Formula & Symmetry & System & Method & Remark & Calculated energy band gap [eV] & experimental value \\
\hline
Cu1 In1 S1 Se1 & Cc, No. 9 & - & WC & doubtful: the gap is so narrow that the bands may be crossed or inverted & 0.03 & Cu1 In1 S1 Se1 (alloy, I-42d): band gap 1.2 eV \\
Au2 Cl6 Sn1 Sr1 & R-3, No. 148 & - & DD-RSH-CAM+SOC & - & 4.44 & - \\
Cu2 Pd1 & I4/mmm, No. 139 & - & HSE06 & - & 0.00 & - \\
Nb1 O4 Y1 & I41/amd, No. 141 & under +1.5% shear between [100] and [001] & B1WC & - & 5.54 & unstrained Nb1 O4 Y1 (monoclinic fergusonite, C2/c): band gap 4.55 eV (powder, UV-vis diffuse reflectance) \\
Cd9InSb2 & P-3m1 & - & HSE06 & - & 0.00 & - \\
Ga4 Nb1 Zr1 & F-43m, No. 216 & - & PBEsol+DMFT & - & 0.00 & - \\
4H-SiC & - & +1% biaxial strain parallel to (10-10), zero out-of-plane strain & HSE06 & - & 3.05 & unstrained SiC (4H, P63mc): band gap 3.26 eV (300 K) \\
Cd2 O1 Te1 & P3m1, No. 156 & pressurized to 1 GPa & r²SCAN+D3(BJ) & - & 0.00 & - \\